Computed values

Ti₂CTe₂ [#139]; rev-vdW-DF2; volume per atom 22 Å3/atom
W₃V [#65], +1% biaxial strain in the (001) plane; DFT (PBEsol); volume per atom 15 Å3/atom
Sn₂NiMn₃O₈ [#74]; PBE+U; magnetic moment per atom 0.2 μ_B/atom
AlGa₅As₆ [#146]; DFT (PBEsol); ΔEf -0.3 eV/atom
MgSnSe₂ [#187]; DFT (r2SCAN) (remark: doubtful); DOS near EF (about ±0.2 eV) 0.058 states/eV per atom
Lu2In3Al3 [Pmm2], on the lattice of Lu2In3Ga3; DFT (PBE); average distance from each atom to its closest neighbor 3.005 angstrom; mean Al-site bond distance (CN = 12) 3.099 angstrom
Ni3Au [Fm-3m]; DFT (PBE); DOS near EF (about ±0.2 eV) 1.455 states/eV per atom; ⟨vF⟩ 2.128 10⁵ m/s; spin polarization near the Fermi level -69.41 %; largest local magnetic moment (spin contribution) 0.612 μ_B
Ti₂GaTlS₆ [#25], +0.8% biaxial strain in the (001) plane; DFT (PBEsol) (remark: doubtful); lattice parameter b 9.492 angstrom; c-axis lattice parameter 4.946 angstrom; average distance from each atom to its closest neighbor 2.334 angstrom; shortest center-to-vertex distance in the Ti coordination polyhedron 2.133 angstrom; longest Ti bond length in the first coordination shell 2.583 angstrom
Al₈Co₃MgO₁₆ [#115]; PBE+U; magnetic moment per atom 0.1 μ_B/atom
rock-salt rubidium iodide; DFT (PBE); volume per atom 53 Å3/atom [lab value: volume = 49.21 Å³/atom (diffraction)]
NiSrNaO₃ [#64]; PBE+U; volume per atom 15 Å3/atom
8H-ZnS [P63mc], +1.5% uniaxial strain along [0001]; DFT (r2SCAN); E_strained − E_unstrained 1.720 meV atom⁻¹; uniaxial stress σ (positive in tension) 1.874 GPa
LaTiO2S [P4/mmm], at 6 GPa; DFT (PBE); volume per atom 15 Å3/atom
ZrPtNi2Si4 [Pm]; DFT (PBEsol); volume per atom 14 Å3/atom
Y2InGaSe6 [P-3m1]; PET-MAD-S 1.6 (machine-learned potential); lowest zone-center optical phonon frequency (negative if imaginary) -45.14 cm-1
Mg2SeS [P63mc]; SevenNet-0 (machine-learned potential); ΔEf -1.3 eV/atom